Simulation summary

SnPbSi4Ge6 [Pm] by DFT (PBE) -> average volume per atom 24.9 Å³/atom
Au2AsPO8 [C2] by HSEsol -> calculated bandgap 3.29 eV
VTaC2 [P4/mmm] by LDA+SOC -> N(E) within ~0.2 eV of EF 0.513 states/eV per atom, average vF 5.079 10⁵ m/s
ordered Sc0.6In0.4N [R-3m] by DFT (PBE) -> second-order elastic constant C33 354.5 GPa, second-order elastic constant C44 84.90 GPa, ν_VRH 0.253, longitudinal sound velocity vl (polycrystalline) 7.414 km s⁻¹, transverse sound velocity vt of the polycrystalline aggregate 4.264 km s⁻¹, elastic-constant Debye temperature TD 614.2 K
ordered Hf0.25Zr0.75O2 [Pmm2], (001) plane strained biaxially by -1% by DFT (PBEsol) -> CBM effective mass 0.81 m₀
CuO2 (copper peroxide) [Cmcm], pressure: 20 GPa by rev-vdW-DF2 -> average volume per atom 8.3 Å³/atom; vs experiment: CuO2 (Fmmm) at ambient pressure: volume 18.93 Å³/atom (diffraction)
ordered MgSi0.5Ge0.5O3 [R3], (0001) plane strained biaxially by +1.5% by DFT-LDA -> lowest q = 0 optical phonon frequency ν_opt (minus sign if imaginary) 245.1 1/cm, relative permittivity εr (electronic contribution, averaged over directions) 3.405, zero-frequency electronic refractive index (directional average) 1.845, refractive index difference ne − no -0.091
LaAgOS (lanthanum silver oxysulfide) [P3m1] by MACE-MPA-0 (machine-learned potential) (remark: doubtful) -> enthalpy of formation -1.84 eV/atom
tetrataenite (FeNi) by PBE+rVV10L -> net magnetization 1.61 μ_B/atom; vs experiment: Fe0.5Ni0.5 (alloy, Fm-3m): saturation moment per atom 1.69 μB (experimental value quoted from Swartzendruber et al.)
FeN (iron mononitride) [I4/mmm] by r2SCAN+rVV10 -> calculated bandgap 0.00 eV
GaTe (gallium(II) telluride), two-dimensional structure, +2% in-plane biaxial strain by DFT (PBE) (remark: doubtful) -> CBM effective mass 0.12 m₀
Al4Se3S, sheet by r2SCAN meta-GGA -> average nearest-neighbour interatomic distance 2.397 angstrom, thickness between the outermost atoms 4.903 angstrom, unit-cell parameter a 3.709 angstrom, unit-cell parameter b 6.418 angstrom, mean distance d_avg of the 4 nearest atoms from the Al site 2.456 angstrom
FePtNi [P3m1], (0001) plane strained biaxially by -0.5% by DFT (PBE) -> unit-cell parameter a 2.660 angstrom, unit cell dimension c 6.385 angstrom, density ρ 13.14 g/cm³, average nearest-neighbour interatomic distance 2.543 angstrom, shortest Pt–neighbor distance in the first coordination shell 2.660 angstrom, longest Pt–X distance (X = first-shell neighbor) 2.707 angstrom
NiMn [R-3m], +1.5% biaxial strain in the (0001) plane by DFT-LDA -> relative change in the (0001) interplanar spacing -0.787 %
ordered Ge0.375Si0.625 [Cmm2], ε_[010] = -1.6%, uniaxial by Tersoff (force field) (remark: without LO-TO splitting) -> highest optical phonon frequency at Γ 517 1/cm
C14 YOs2 [P63/mmc], (0001) plane strained biaxially by -3% by r2SCAN meta-GGA (remark: doubtful) -> elastic strain energy 40.49 meV/atom
ZnSnO2 [P4mm], on the lattice of CdSnO2 by r2SCAN+rVV10 -> calculated minimum vertical band gap 1.980 eV
MoSi2-type Hf2Cu, +2.4% strain along [001], no Poisson relaxation by PET-MAD-S 1.6 (machine-learned potential) (remark: without LO-TO splitting) -> highest optical phonon frequency at Γ 148 1/cm
CdFeTe2 [P-4m2] by MACE-MPA-0 (machine-learned potential) -> Hill shear modulus 13.79 GPa, E_VRH 37.23 GPa, highest Gamma-point phonon wavenumber of the calculated cell 182.9 1/cm, ν_VRH 0.350, longitudinal sound velocity vl (polycrystalline) 3.318 km s⁻¹, transverse sound velocity vt of the polycrystalline aggregate 1.593 km s⁻¹
LiYTa [P63/mmc], lattice fixed to that of LiScTa by DFT (PBE) -> average nearest-neighbour interatomic distance 2.672 angstrom, mean distance d_avg of the 11 nearest atoms from the Y site 2.973 angstrom
vacancy-ordered double perovskite cesium hexachlorotitanate, pressure: 6 GPa by TPSS -> CBM effective mass 1.89 m₀
MnFeAs [P-62m], (10-10) plane strained biaxially by +1.5% by DFT (PBE) -> highest spin moment of any atom 3.030 μB, elastic strain energy 4.493 meV/atom, half-trace of the in-plane stress tensor (compression negative) 3.541 GPa; vs experiment: unstrained MnFeAs (tetragonal, P4/nmm): ordered moment 3.6 μB (for Mn, 290 K)
Mg2TiGeO6 [R3], +2.4% biaxial strain in the (0001) plane by RPBE -> average volume per atom 11.1 Å³/atom
W3Ta3PtAg [Pmmm] by r2SCAN meta-GGA -> density ρ 17.47 g/cm³, average nearest-neighbour interatomic distance 2.772 angstrom, unit-cell parameter a 3.435 angstrom, unit-cell parameter b 4.416 angstrom, unit cell dimension c 8.757 angstrom, mean distance d_avg of the 12 nearest atoms from the Ta site 2.900 angstrom
α-PbO2-type germania by r2SCAN meta-GGA -> directional harmonic mean hole mass ⟨1/mh*⟩⁻¹ 0.951 m₀, Hill shear modulus 148.7 GPa, E_VRH 375.2 GPa, ν_VRH 0.262, longitudinal sound velocity vl (polycrystalline) 8.523 km s⁻¹; vs experiment: GeO2 (amorphous): Young's modulus 43 GPa, Poisson's ratio 0.214 (glass), longitudinal speed of sound 3.61 km/s (290 K); GeO2 (amorphous, vitreous): shear modulus 18.1 GPa (298 K)
Er2Fe5Pb [Cmcm] by DFT (PBE) -> unit-cell parameter a 4.165 angstrom, unit-cell parameter b 15.60 angstrom, unit cell dimension c 8.764 angstrom
HfTaV4 [R-3m] by DFT (PBEsol) (remark: doubtful) -> N(E) within ~0.4 eV of EF 1.466 states/eV per atom
Sr4Bi3 [I-43d], +2.4% strain along [111], no Poisson relaxation by DFT (PBEsol) -> calculated bandgap 0.00 eV
ordered WSe1.5S0.5, two-dimensional structure by HSE06@PBE (remark: doubtful) -> electron affinity (EA) 3.47 eV
GeCSi6 [R3] by r2SCAN meta-GGA -> N(E) within ~0.2 eV of EF 0.104 states/eV per atom
alpha-ScHO2 [Pnma] by rev-vdW-DF2 -> relative energy E_rel (reference: R-3m structure) -57.91 meV/atom
ordered Ge0.25Si0.75 [P-4m2], +3% biaxial strain in (100), no Poisson relaxation by GFN1-xTB (tight binding) -> elastic strain energy 21.74 meV/atom, half-trace of the in-plane stress tensor (compression negative) 4.643 GPa